NbWS₂Te₂ [P6̄m2, #187]
functional: optB88-vdW
remark: doubtful
electronic DOS in a window of about ±0.4 eV centered on the Fermi energy: 0.531 states/eV per atom

2H-SnS2 [P-3m1], sheet, 3 layers
functional: PBE0@PBE
calculated energy band gap: 2.80 eV
experimental value: SnS2 (P-3m1): band gap = 2.27 eV (monolayer)

Ga₃PAsSb [P3m1, #156], (112̄0) facet, film thickness 8.2 Å
functional: DFT-PBE
E_surf: 0.46 J m-2

SrC₂-II, neutral C monovacancy, 24 atoms per supercell
functional: DFT-PBE
total magnetization of the cell: 2 μ_B
max. atomic spin moment ms: 0.736 μ_B

Mg2SnGeO6 [R3], Bi substituting for Ge, 1 in 4
functional: SevenNet-l3i5 (machine-learned potential)
energy of substitution: 2.99 eV

CuSn₄ [Ccce, #68]
functional: MACE-MPA-0 (machine-learned potential)
bulk modulus B0: 49 GPa

cubic perovskite CsCdBr3 [Pm-3m]
functional: DFT-PBEsol
average volume per atom: 32.9 Å^3/atom
experimental value: volume = 30.28 Å³/atom (diffraction)

WS2, As substituting for S in a sheet, 1 in 24
functional: DFT-PBEsol
unit-cell parameter a: 3.148 Å
thickness t measured between outermost atomic centres: 3.382 Å
mean distance between the dopant and its 3 nearest neighbours: 2.562 Å
relative change in area per atom: 0.118 %

ordered W₀.₅Mo₀.₅SSe [Cm, #8], two-dimensional structure, thickness 1 layer
functional: DFT (LDA)
remark: doubtful
ionization potential: 5.56 eV

VTiO₄ [Cmmm, #65], (010) facet, film thickness 6.5 Å
functional: DFT-PBE
remark: doubtful: it includes the strain energy of another functional's geometry
E_surf: 0.15 J m-2

PbCaTi₂O₆ [Pmm2, #25], F substitutional on O (site 2 of 4), 16.7% F-doped
functional: HSE03
remark: doubtful
total magnetization of the cell: 0.412 μ_B
max. atomic spin moment ms: 0.392 μ_B

CdZn₂O₃ [P3m1, #156], Mg substitutional on Zn (site 3 of 4), sublattice concentration 1/12
functional: DFT-PBE
calculated occupied-unoccupied gap: 0.138 eV

VTiCN [R3m, #160]
functional: vdW-DF2
calculated energy band gap: 0.00 eV

Ag₂Se [Cmcm, #63], (010) facet, film thickness 3.9 Å
functional: DFT-PBEsol
average nearest-neighbor distance: 2.486 Å
film thickness t from the outermost nuclear positions: 3.350 Å
shortest interatomic distance d_min: 2.472 Å

Ba₂SrTi₃O₉ [P3m1, #156]
functional: DFT-PBE
ΔEf: -3.08 eV/atom

CuPt-ordered GaP₀.₅As₀.₅ [R3m, #160], (112̄0) facet, film thickness 6.0 Å
functional: PBEsol+D3
conduction band minimum below the vacuum level: 4.97 eV

K₂WBr₅Cl [I4mm, #107]
functional: DFT-r2SCAN
remark: doubtful: the cell and its end members may not have kept one structure
formation energy referenced to the Fm3̄m phases of K₂WCl₆ and K₂WBr₆: 2.038 meV/atom

ilmenite-type LiNbO₃, neutral O monovacancy, 40-atom cell, μi = μi(pure element)
functional: MACE-MPA-0 (machine-learned potential)
formation energy E_f: 4.66 eV

Sc₂CO [R3̄m, #166], (101̄0) facet, film thickness 5.6 Å
functional: SevenNet-l3i5 (machine-learned potential)
E_surf: 2.38 J m-2

Mn2ZnAl [P4/mmm]
functional: PET-OMat-S (machine-learned potential)
average volume per atom: 13.4 Å^3/atom

LuIn₃ [Pm3̄m, #221], Zr substitutional on Lu, sublattice concentration 1/8
functional: DFT-PBEsol
unit-cell parameter a: 4.509 Å
mean distance between the dopant and its 12 nearest neighbours: 3.168 Å
ΔV/V (per-atom volumes): -0.721 %

scheelite-type LuVO₄
functional: SevenNet-l3i5 (machine-learned potential)
average volume per atom: 11.6 Å^3/atom
experimental value: LuVO4 (I41/amd): volume = 12.80 Å³/atom (298 K, diffraction)

TiSi₃C₄ [P3m1, #156], neutral Ti self-interstitial, 32-atom cell, μi = μi(pure element)
functional: DFT (LDA)
remark: doubtful: it includes the strain energy of another functional's geometry
formation energy E_f: 2.82 eV

ordered PbS₀.₅Te₀.₅ [R3̄m, #166], (112̄0) facet, film thickness 6.5 Å
functional: SevenNet-l3i5 (machine-learned potential)
E_surf: 0.43 J m-2

ordered Cd₀.₅Zn₀.₅Te [P3m1, #156], neutral Te monovacancy (next to 1 Cd and 3 Zn), 36 atoms per supercell
functional: DFT-PBE
calculated largest energy gap near the Fermi level: 0.887 eV
calculated occupied-unoccupied gap: 0.887 eV

ordered CdS₀.₅Se₀.₅ [R3̄m, #166], (112̄0) facet, film thickness 4.0 Å
functional: PET-MAD-S 1.6 (machine-learned potential)
E_surf: 0.45 J m-2

ordered Ga₀.₇₅Al₀.₂₅As [P3m1, #156], (112̄0) facet, film thickness 10.0 Å
functional: rev-vdW-DF2
calculated energy band gap: 1.28 eV
experimental value: Ga0.75Al0.25As (alloy, F-43m): band gap = 1.81 eV (film, 300 K, direct, reflectivity)

WSTe [P6₃mc, #186], two-dimensional structure, 4 layers thick
functional: HSEsol
remark: doubtful
electron work function: 3.08 eV

ordered Na₀.₅Li₀.₅Ta₀.₇₅Nb₀.₂₅O₃ [R3, #146]
functional: DFT (LDA)
remark: doubtful: it includes the strain energy of another functional's geometry
formation energy referenced to the R3 phases of NaLiTa₂O₆ and NaLiNb₂O₆: 0.498 meV/atom

B20 NiSi, (001) facet, film thickness 6.7 Å
functional: r2SCAN+rVV10
remark: doubtful: it includes the strain energy of another functional's geometry
E_surf: 1.24 J m-2

PbSnSTe [R3m, #160], neutral S monovacancy, 28-atom cell, μi = μi(pure element)
functional: DFT-PBEsol
formation energy E_f: 1.96 eV

FeCoB₂ [Pmc2₁, #26], (010) facet, film thickness 11.7 Å
functional: DFT-PBEsol
electronic DOS in a window of about ±0.2 eV centered on the Fermi energy: 0.726 states/eV per atom
spin polarization around the Fermi energy: -39.69 %
max. atomic spin moment ms: 2.000 μ_B